With HSE06 hybrid DFT, we obtain for ordered SrZr₀.₅Ti₀.₅O₃ [P4/mmm] a calculated smallest direct gap of 3.614 eV.

With PET-MAD-S 1.6 (machine-learned potential), we obtain for Ga3PSb2 [Imm2] (on the lattice of Ga3PAs2) a Voigt–Reuss–Hill shear modulus of 37.03 GPa and a Hill Young's modulus E_H of 100.5 GPa.

With r2SCAN meta-GGA, we obtain for TiTaS3Te [P3m1] (remark: doubtful: it includes the strain energy of another functional's geometry) a heat of formation of -1.1 eV atom⁻¹.

Measurements on Pb (Fm-3m) find a volume of 30.33 Å³/atom (diffraction). With MACE-MPA-0 (machine-learned potential), we obtain for diamond-structure lead [Fd3̄m] a volume of 43 Å^3/atom.

Experimentally, HfS2 (C6) has a band gap of 1.96 eV (indirect). With r2SCAN+SOC, we obtain for hafnium disulfide [P6₃/mmc] a calculated bandgap energy of 0.2 eV.

With DFT (PBEsol), we obtain for CsAgO [Cmcm] an orientationally averaged effective hole mass (harmonic average) of 0.649 mₑ, a Voigt–Reuss–Hill shear modulus of 4.25 GPa, a Hill Young's modulus E_H of 11.98 GPa, a Hill-averaged Poisson ratio of 0.410 and a longitudinal acoustic velocity (polycrystalline average) of 2.394 km s⁻¹.

Calculations on ordered ZnSe₀.₇₅Te₀.₂₅ [Cm] with PET-MAD-S 1.6 (machine-learned potential) (remark: without LO-TO splitting) yield a highest Γ-point phonon frequency of 212 1/cm.

Calculations on Mg3SSeTe [P3m1] (+1% uniaxial strain along [11-20], other dimensions held) with r2SCAN+rVV10 yield an orientationally averaged effective hole mass (harmonic average) of 0.518 mₑ.

With DFT (PBEsol), we obtain for Cd₃PbS₃Se [P3m1] (using the Cd₃HgS₃Se cell parameters) an electron band mass of 0.26 mₑ.

Calculations on Pt₃TeSSe₄ [Cm] (external pressure of 1 GPa) with r2SCAN+D3(BJ) yield a DOS within ~0.2 eV of E_F of 0.154 states/eV per atom.

With DFT-LDA, we obtain for ordered CuFeAs₀.₅Sb₀.₅ [P4mm] a magnetic moment of 0.7 Bohr magnetons per atom.

With MACE-MPA-0 (machine-learned potential), we obtain for YScO3 [P63/mmc] a volume of 14 Å^3/atom.

Calculations on gallium phosphide [Fmm2] with rev-vdW-DF2 yield a frequency of the lowest Γ-point optical mode (negative values denote imaginary frequencies) of -155.9 1/cm.

Calculations on ZrSnS₄ [P4̄m2] (external pressure of 4 GPa) with PET-OMat-S (machine-learned potential) yield a volume of 21 Å^3/atom.

Calculations on Sr₂AgO₆I [Fm3̄m] with DFT (PBE) yield a heat of formation of -1.3 eV atom⁻¹.

With DFT (PBEsol), we obtain for Y₂HfTiO₇ [Cm] ((100) plane strained biaxially by +1%) a calculated bandgap energy of 4.2 eV.

Calculations on cubic rubidium zinc fluoride (+1.5% biaxial strain in (111), no Poisson relaxation) with GW (G0W0@PBE) yield a calculated bandgap energy of 6.7 eV.

With SevenNet-l3i5 (machine-learned potential), we obtain for hexagonal nickel selenide [P6₃/mmc] (remark: doubtful: it includes the strain energy of another functional's geometry) an energy relative to the R3m phase of 62.36 meV atom⁻¹.

Experiment gives ZnSnO3 (phase not stated) a band gap of 3.5 eV (1e+20 carriers per cm³). Calculations on ZnSnO3 [P2/c] (-3% biaxial strain in the (001) plane) with r2SCAN meta-GGA yield a calculated bandgap energy of 0.2 eV.

Calculations on Ga₂Al₂GeO₈ [C2/m] (-1% uniaxial strain parallel to [001]) with DFT (PBEsol) yield an energy relative to the unstrained structure of 0.866 meV atom⁻¹ and a longitudinal stress in uniaxial tension (+) or compression (−) of -2.579 GPa.

Calculations on a sheet of TiPt₂S₂Se₄ with DFT-LDA (remark: doubtful) yield an ionization potential (IP) of 5.8 eV.

Calculations on Fe₃Co₂Ni₇ [Amm2] (+1% uniaxial strain parallel to [001]) with MEAM (force field) yield an energy relative to the unstrained structure of 0.800 meV atom⁻¹ and a longitudinal stress in uniaxial tension (+) or compression (−) of 2.267 GPa.

With r2SCAN+rVV10, we obtain for PtPd₃Si₄ [R3] a DOS within ~0.2 eV of E_F of 0.320 states/eV per atom.

With SevenNet-0 (machine-learned potential), we obtain for ordered TiPtGe₀.₆Si₀.₄ [R3m] ((0001) plane strained biaxially by +2.4%) a volume of 18 Å^3/atom.